{"compound": "PrFe4P12", "space_group": "#204", "method": "revTPSS", "elastic constant C33 [GPa]": 350, "elastic constant C44 [GPa]": 117, "elastic constant C66 [GPa]": 117}
{"compound": "CaGa2O4", "space_group": "#33", "method": "BLYP", "formation energy [eV/atom]": -2.30}
{"compound": "eulytine (Bi4Si3O12)", "method": "HSEsol", "isotropic shear modulus [GPa]": 57.6, "isotropic Young's modulus [GPa]": 134, "isotropic Poisson's ratio": 0.163, "elastic constant C11 [GPa]": 147, "elastic constant C12 [GPa]": 25.7, "elastic constant C13 [GPa]": 25.7}
{"compound": "ScF3", "space_group": "Pm-3m", "method": "vdW-DF2", "lattice constant a [Å]": 4.094, "experimental value": "a = 4.013 Å (300 K, diffraction)"}
{"compound": "Cs3Nb2AsSe11", "space_group": "#9", "method": "revPBE+D3", "lattice constant a [Å]": 15.069, "lattice constant b [Å]": 13.740, "lattice constant c [Å]": 10.086, "cell angle β [degrees]": 97.63}
{"compound": "Na3Li(SO4)2·6H2O", "space_group": "#161", "method": "r²SCAN", "cohesive energy [eV per atom]": 3.91}
{"compound": "MnGeP2", "space_group": "I-42d", "method": "rev-vdW-DF2", "remark": "in its own antiferromagnetic order", "net magnetic moment [μB/atom]": 0.00}
{"compound": "BeBr2", "space_group": "#72", "method": "optB86b-vdW", "formation energy [eV/atom]": -1.03, "experimental value": "formation enthalpy = -356 kJ/mol (298 K)"}
{"compound": "Heusler Ni2TiIn", "method": "revPBE", "net magnetic moment [μB/atom]": 0.00}
{"compound": "half-Heusler MnPtSn", "method": "GGA-PBEsol", "spin moment of Mn [μB]": 3.60, "experimental value": "ordered moment = 3.52 μB (cubic half-Heusler, for Mn, 2 K, powder neutron diffraction)"}
{"compound": "rocksalt ZrC", "method": "DFT-LDA", "longitudinal speed of sound [km/s]": 8.39, "transverse speed of sound [km/s]": 5.07, "Debye temperature [K]": 718, "experimental value": "longitudinal speed of sound = 8.24 km/s (298 K), Debye temperature = 649 K (calorimetric, per gram-atom basis, average or preferred value, low-temperature heat capacity)"}
{"compound": "beta-HfB2O5", "method": "HSE", "isotropic shear modulus [GPa]": 147, "isotropic Young's modulus [GPa]": 367, "isotropic Poisson's ratio": 0.245, "elastic constant C11 [GPa]": 421, "elastic constant C12 [GPa]": 146, "elastic constant C13 [GPa]": 110}